Simulation summary

MACE-MPA-0 (machine-learned potential) run on ZnAg4La in Cmmm finished: volume = 21 Å³/atom
WC run on CdGaPSe in R3m finished: mean electron mass = 0.05 m_e
GGA-PBEsol run on CsPSSe2 in Immm (remark: doubtful) finished: mean electron mass = 0.73 m_e
GGA-PBEsol run on Au3CuTa4Zr4 in I4mm finished: lowest optical phonon at the zone centre (negative if imaginary) = 56.79 cm⁻¹
DFT-LDA run on Ga3In3As4Sb2 in P3m1 finished: calculated band gap = 0.0 eV
HSE06 hybrid DFT run on V3TiC2N2 in I4/mmm finished: density of states within about 0.2 eV of the Fermi level = 0.472 states/eV per atom
LAK run on CrSi2-type TaGe2, external pressure of 10 GPa finished: density of states within about 0.2 eV of the Fermi level = 0.330 states/eV per atom
r2SCAN meta-GGA run on RbLuO2 in P63/mmc finished: lowest optical phonon at the zone centre (negative if imaginary) = 41.38 cm⁻¹, mean lattice thermal conductivity at 300 K = 10.39 W/(m K), lattice thermal conductivity across the c axis at 300 K = 12.90 W/(m K), lattice thermal conductivity along the c axis at 300 K = 5.368 W/(m K), mean lattice thermal conductivity at 300 K with a single isotope of each element = 10.52 W/(m K)
DFT-LDA run on GaCu3Ti2 in P4/mmm, with the lattice vectors of Ti2Ru3Ga finished: net moment = 0.0 μB/atom
GGA-PBEsol run on Ga3Y2N5 in Imm2 finished: density = 6.016 g/cm³, mean distance to the nearest neighbour = 2.021 Å, lattice constant a = 3.426 Å, lattice constant b = 19.82 Å, lattice constant c = 3.715 Å, mean distance from the Y site to its 4 nearest neighbours = 2.323 Å
LAK run on RhTi3 in Fm-3m (remark: not the ground state; doubtful: the cells may be in different spin or electronic states, so their differences needn't come from the stated change) finished: density of states within about 0.2 eV of the Fermi level = 0.535 states/eV per atom, mean Fermi velocity = 2.165 10⁵ m/s
PET-OMAD-S (machine-learned potential) run on KBC in P6_3/mmc finished: shear modulus (Hill average) = 107.2 GPa, Young's modulus (Hill average) = 243.8 GPa, elastic constant C11 = 367.7 GPa, elastic constant C12 = 29.63 GPa, elastic constant C13 = 13.81 GPa, elastic constant C33 = 202.4 GPa
r2SCAN meta-GGA run on Ga2InAg3O6 in C2/m finished: mean electron mass = 0.33 m_e
GGA-PBEsol run on β-Al3Y in R-3m finished: phonon-limited resistivity at 300 K = 17 μΩ cm
GGA-PBEsol run on PdTa2Si2 in Immm finished: volume = 15 Å³/atom
r2SCAN meta-GGA run on ordered CdSe0.25S0.75 in P-43m finished: mean lattice thermal conductivity at 300 K = 9.875 W/(m K), mean lattice thermal conductivity at 300 K with a single isotope of each element = 10.19 W/(m K)
r2SCAN+D3(BJ) run on SnHf2Se4Te2 in C2/m finished: density of states within about 0.4 eV of the Fermi level = 0.178 states/eV per atom, shear modulus (Hill average) = 15.23 GPa, Young's modulus (Hill average) = 38.76 GPa, highest zone-centre vibration of the computed cell = 225.4 cm⁻¹, Poisson's ratio (Hill average) = 0.272
GGA-PBEsol run on BaIrSnO6 in P312 (remark: not the ground state; without LO-TO splitting) finished: top optical phonon = 681 cm-1
GFN1-xTB (tight binding) run on Ru in R-3m finished: volume = 14 Å³/atom; vs observed: Ru (P63/mmc): volume = 13.57 Å³/atom (diffraction)
GGA-PBEsol run on ordered In0.5Ga0.5F3 in R-3 (remark: without LO-TO splitting) finished: top optical phonon = 610 cm-1
MS-PBEl run on Au2W3Ti3 in R32 finished: density of states within about 0.2 eV of the Fermi level = 0.926 states/eV per atom
RS-DDH+SOC run on BiAsO4 in Pbcn finished: calculated band gap = 4.0 eV
HSE12 run on MoGe in P2_13 finished: density of states within about 0.2 eV of the Fermi level = 0.457 states/eV per atom
GGA-PBEsol run on Pd2In3 in P-3m1, -1% uniaxial strain along [11-20] (remark: doubtful: the k-mesh, or the interpolation on it, may be too coarse; without LO-TO splitting) finished: top optical phonon = 180 cm-1